Calculations on a sheet of BiSbSe2I2 (P2_1/m) (2 ML) with PBE+D3(BJ) yield a hole mass (harmonic mean over directions) of 2.486 m_e.
Calculations on the (110) surface of AlInN2 (P4/mmm) (8.8 Å film) with RPBE yield a calculated band gap of 0.56 eV. In the lab, Al0.5In0.5N (alloy, wurtzite, P63mc) shows an optical gap of 2.56 eV (film, sputtered on sapphire, degenerate n-type 10^20-10^21 cm-3, Burstein-Moss shifted).
With r2SCAN, we obtain for a neutral Ga vacancy in InGaS3 (R3c) (30-atom cell) (remark: doubtful) a net spin moment of the cell of 3 μB and a largest spin moment on one atom of 0.375 μB.
Calculations on Te7Se5 (P1) with rev-vdW-DF2 (remark: doubtful: it includes the strain energy of another functional's geometry) yield an energy of mixing from Te and Se in the P3121 structure of 1.752 meV/atom.
Calculations on 2H-gallium arsenide with MACE-MPA-0+D3(BJ) (machine-learned potential) yield a volume of 22.9 Å³/atom. In the lab, GaAs (F-43m) shows a volume of 22.59 Å³/atom (diffraction).
With PBE+D3(BJ), we obtain for the Zn_Ga defect (site 3 of 4) in ordered In0.5Ga0.5Se (Pm) (1/8 substitution) a lattice constant a of 8.341 Å, a lattice constant b of 3.910 Å, a lattice constant c of 13.58 Å, a mean distance from the doped site to its 4 nearest neighbours of 2.502 Å and a change in volume per atom of -0.884 %.
With MACE-MPA-0 (machine-learned potential), we obtain for the Sb_Cd defect (site 1 of 4) in Cd6SSe5 (R3) (1/12 substitution) a substitution energy of 1.93 eV.
With MACE-MPA-0+D3(BJ) (machine-learned potential), we obtain for Au2SbAsO8 (C2) (remark: doubtful: it relaxed to a cell whose proportions differ from the given one's by over 8%) a transverse speed of sound in a polycrystal of 1.108 km/s and an elastic Debye temperature of 145.0 K.
Calculations on the Fe_Ru defect in lanthanum ruthenium silicide LaRuSi (P4/nmm) (1/8 substitution) with PBEsol yield a density of states within about 0.4 eV of the Fermi level of 0.689 states/eV per atom.
Calculations on a (010) slab of magnesium metavanadate (C2/m) (5.2 Å slab) with PBEsol yield an electron affinity of 5.08 eV.
Calculations on a (110) slab of cesium lithium chloride CsLi2Cl3 (Cmcm) (21.9 Å slab) with MACE-MPA-0+D3(BJ) (machine-learned potential) yield a surface energy of 0.23 J/m2.
With r2SCAN+D3(BJ), we obtain for rhombohedral BiI3 (R-3) a mean electron effective mass of 0.58 m_e.